{"formula": "Li2ZnSnSe4", "sg": "Pc", "case": "on the r2SCAN structure", "expt.": "band gap 2.0 eV (monoclinic)", "xc": "LAK", "theoretical smallest direct gap [eV]": 2.39}
{"formula": "tetragonal cesium superoxide", "expt.": "volume 24.55 Å³/atom (diffraction)", "xc": "HSE06", "volume [Å³/atom]": 24.5}
{"formula": "vulcanite CuTe", "sg": "Pmmn", "expt.": "volume 21.37 Å³/atom (diffraction)", "xc": "r2SCAN+D4", "volume [Å³/atom]": 22.8}
{"formula": "orthorhombic cesium lead tribromide", "expt.": "volume 39.66 Å³/atom (293 K, diffraction)", "xc": "rVV10", "remark": "it relaxed far from the starting structure", "volume [Å³/atom]": 39.8}
{"formula": "CuBaSeF", "sg": "P4/nmm, No. 129", "expt.": "band gap 3.0 eV (optical measurement)", "xc": "r2SCAN+D4", "theoretical smallest direct gap [eV]": 1.72}
{"formula": "alpha-iron", "expt.": "shear modulus 84 GPa (α, bcc), Young's modulus 211.4 GPa (293 K, soft), Poisson's ratio 0.293 (293 K, soft), C11 234 GPa (bcc, single crystal, 298 K), C12 134.7 GPa (bcc, single crystal, 298 K)", "xc": "GGA-PBEsol", "polycrystalline shear modulus G [GPa]": 107, "E_iso [GPa]": 277, "orientation-averaged Poisson's ratio": 0.297, "second-order elastic constant C11 [GPa]": 329, "second-order elastic constant C12 [GPa]": 177, "second-order elastic constant C13 [GPa]": 177}
{"formula": "rock-salt LiBr", "sg": "Fm-3m", "expt.": "shear modulus 14.7 GPa (rock salt, 300 K, Hill average of single-crystal elastic constants, ultrasonic pulse), Young's modulus 37.67 GPa (NaCl structure, polycrystal, 298 K, Voigt-Reuss-Hill average of single-crystal constants, from single-crystal elastic constants), Poisson's ratio 0.256 (298 K, isotropic value quoted from compiled elastic data), C11 39.4 GPa (single crystal, 298 K), C12 18.8 GPa (rock salt, single crystal)", "xc": "LDA", "polycrystalline shear modulus G [GPa]": 21.9, "E_iso [GPa]": 53.8, "orientation-averaged Poisson's ratio": 0.231, "second-order elastic constant C11 [GPa]": 62.0, "second-order elastic constant C12 [GPa]": 18.9, "second-order elastic constant C13 [GPa]": 18.9}
{"formula": "LaOBr", "sg": "P4/nmm", "expt.": "a = 4.162, c = 7.381 Å (tetragonal layered, powder XRD)", "xc": "GGA-PBEsol", "unit-cell parameter a [Å]": 4.110, "c-axis lattice parameter [Å]": 7.343}
{"formula": "tetragonal spinel lithium zinc niobate", "sg": "P4322, No. 95", "xc": "GGA-PBEsol", "enthalpy of formation [eV atom⁻¹]": -2.29}
{"formula": "tetragonal zirconium dioxide", "expt.": "a = 5.11 Å (tetragonal, face-centred fluorite-type cell)", "xc": "HSE06+D3", "unit-cell parameter a [Å]": 3.564, "c-axis lattice parameter [Å]": 5.133}
{"formula": "rock-salt lanthanum monotelluride", "sg": "Fm-3m, No. 225", "xc": "vdW-DF3-opt2", "second-order elastic constant C33 [GPa]": 157, "second-order elastic constant C44 [GPa]": 7.8, "second-order elastic constant C66 [GPa]": 7.8}
{"formula": "rock-salt strontium sulphide", "expt.": "static permittivity 9.4", "xc": "LDA", "ε(0)": 11.3}
{"formula": "A15 AuNb3", "xc": "r2SCAN+D3", "site-resolved spin magnetic moment of Nb [μ_B]": 0.11}
{"formula": "ferroelectric tin hypothiodiphosphate", "case": "based on the r2SCAN crystal structure", "xc": "an optimally tuned hybrid with spin-orbit coupling", "theoretical smallest direct gap [eV]": 3.18}
{"formula": "yttrium iron garnet (YIG)", "expt.": "a = 12.356 Å (diffraction)", "xc": "RPBE", "unit-cell parameter a [Å]": 12.547}
{"formula": "AgHf", "sg": "P4/nmm, No. 129", "xc": "HSE06", "enthalpy of formation [eV atom⁻¹]": -0.11}